compound & system & theory & theoretical largest Eg near the Fermi energy [eV] & theoretical energy gap between occupied and unoccupied states [eV] & total magnetization of the cell [Bohr magnetons] & largest atomic spin magnetic moment [Bohr magnetons] & experimental value \\
\hline
hexagonal lithium peroxide & Hf-on-Li substitution (Hf(Li)) (site 2 of 2), 1 out of 16 & DFT-HSE06 & 2.766 & 1.546 & 3 & 0.436 & undoped LiO (P63/mmc): optical gap = 3.0 eV (powder, 295 K, UV/Vis diffuse reflectance) \\